DFT results

According to MACE-MPA-0+D3(BJ) (machine-learned potential), tetragonal SrCaSb (I4/mmm) (under an applied pressure of 2 GPa) has a lowest Γ-point phonon frequency excluding acoustic modes (imaginary reported as negative) of 61.93 cm-1. At the HSE12 level, MnNi3 (R-3m) shows a volume of 11.7 Å^3/atom. Measurements on MnNi3 (Pm-3m) find a volume of 11.60 Å³/atom (diffraction). According to HISS, cubic CuAl (Pm-3m) has a volume of 13.2 Å^3/atom. In the lab, CuAl (C2/m) shows a volume of 14.03 Å³/atom (diffraction). At the rSCAN level, rhombohedral CdSnAsSb (R3m) shows a volume of 31.7 Å^3/atom. At the SevenNet-l3i5 (machine-learned potential) level, triclinic Be2Al2Si2P5N (P1) (-3.6% uniaxial deformation along [100], cell otherwise fixed) shows an E_strained − E_unstrained of 7.387 meV/atom and a uniaxial stress σ (positive in tension) of -4.181 GPa. According to r²SCAN, orthorhombic In2Ga3AsSb4 (Imm2) has an a-axis length of 4.383 angstrom, a lattice constant b of 4.395 angstrom, a c of 31.15 angstrom, a theoretical density of 5.539 g/cc and an average distance from each atom to its closest neighbor of 2.654 angstrom. According to HSE, trigonal RbHgGaF6 (P312) has an a-axis length of 5.740 angstrom, a c of 5.871 angstrom, a theoretical density of 4.656 g/cc and an average distance from each atom to its closest neighbor of 2.056 angstrom. According to rVV10, Zr3SeS5 (R3) (+1% biaxial strain in the (0001) plane) has a lowest Γ-point phonon frequency excluding acoustic modes (imaginary reported as negative) of 58.41 cm-1. According to HSE, cubic La3CSb (Pm-3m) has a D(E) averaged from about 0.2 eV below to about 0.2 eV above E_F of 0.594 states/eV per atom. At the DFT-LDA level, Ba2InRh3O8 (R3m) (remark: doubtful: it includes the strain energy of another functional's geometry) shows a formation energy per atom of -1.70 eV/atom. According to rMS-RPBEl, Ag2Pt5Cu (I4/mmm) has a calculated bandgap energy of 0.00 eV. According to GGA-PBEsol, rhombohedral Sc2GaAl2N5 (R3m) has a bulk modulus B of 231 GPa.